Compound	Space group	System	measured	Method	Remark	Result
WGe2	#180	-	-	HSE06	without LO-TO splitting	highest phonon wavenumber at q = 0 (without LO–TO splitting) 261 cm⁻¹
LiFeF6	#148	-	-	r2SCAN	without LO-TO splitting	highest phonon wavenumber at q = 0 (without LO–TO splitting) 680 cm⁻¹
Zr3Se2SH3Cl3	Cm	-	-	r²SCAN+D3(BJ)	-	D_calc 4.493 g/cc; mean NN distance 2.341 Å; lattice constant a 6.108 Å; unit-cell edge length b 10.58 Å; unit-cell edge length c 6.861 Å; β angle of the conventional unit cell 107.2 degrees
PdSeO4	#15	+2.4% uniaxial strain parallel to [100]	-	LDA	-	calculated electronic band gap 1.27 eV
RbIO3	#31	lattice parameters set to CsIO3 values	unstrained RbIO3 (R3m): band gap 4.0 eV (powder)	HSE06	-	calculated minimum direct band gap 4.540 eV
Sc2S2Se	#166	-	-	HSE06+D3	-	atomic volume 22.8 Å³ per atom
Na2TlPSe4	I-42m	-	-	r²SCAN+SOC	-	calculated electronic band gap 2.10 eV
Ti2CrN	#164	-	-	PBEsol+DMFT	-	largest local d moment surviving at long times in the paramagnet 2.247 Bohr magnetons; largest instantaneous d-electron local moment 2.981 Bohr magnetons
Y3LuO8	#8	-	-	PBEsol	-	transverse wave speed c_T in a polycrystalline solid 3.142 km/s; elastic Debye temperature θ_D 452.1 K
KZrPO5	#15	-	-	r2SCAN	-	ΔH_f -2.93 eV/atom
LaAlCN2O2	#156	-	-	r²SCAN+rVV10	-	electron effective mass m* 1.32 m_e
Rb2NaAlCl6	#225	-	-	HSEsol	-	calculated electronic band gap 5.52 eV
Li2PtAl	F-43m	-	-	r2SCAN	doubtful: two programs disagree under PBEsol	room-temperature resistivity 7.2 μΩ-cm
LaAu2ZnGa	#119	-	-	vdW-DF-cx	doubtful: it relaxed to a cell whose proportions differ from the given one's by over 8%	lowest q = 0 optical phonon frequency ν_opt (minus sign if imaginary) 53.98 cm⁻¹
Ti5S2Se6Te2	P3m1	+2% biaxial strain in the (0001) plane, other dimensions held	-	rVV10	without LO-TO splitting	highest phonon wavenumber at q = 0 (without LO–TO splitting) 324 cm⁻¹
Y2PdSn	#38	-	-	PBEsol	-	bulk elastic modulus 79 GPa
CdCuOS	#129	-	-	SevenNet-0 (machine-learned potential)	without LO-TO splitting	highest phonon wavenumber at q = 0 (without LO–TO splitting) 516 cm⁻¹
HfV3B8	#191	-	-	PET-OMat-S (machine-learned potential)	-	bulk elastic modulus 260 GPa
PbTiO3	#11	under biaxial strain of +3% in the (100) plane	unstrained PbTiO3 (perovskite, P4mm): static permittivity 200 (approximate value)	r2SCAN	-	static ε_r 29.3
Al2PAs	#115	-1.2% uniaxial strain parallel to [001]	-	LDA	-	atomic volume 21.1 Å³ per atom
Ta2WNb	F-43m	on the lattice of Ta2WMo	-	r2SCAN	-	DOS within ~0.2 eV of E_F 0.964 states/eV per atom; mean magnitude of the group velocity on the Fermi surface 6.615 10⁵ m/s
Al2BP2As	P3m1	-	-	LDA	-	atomic volume 17.9 Å³ per atom
Sc2YAlO6	#148	-	-	OFR2	-	ΔH_f -3.39 eV/atom
Eu2FeH6	#225	under biaxial strain of -0.5% in the (001) plane	-	MACE-MPA-0 (machine-learned potential)	without LO-TO splitting	highest phonon wavenumber at q = 0 (without LO–TO splitting) 1619 cm⁻¹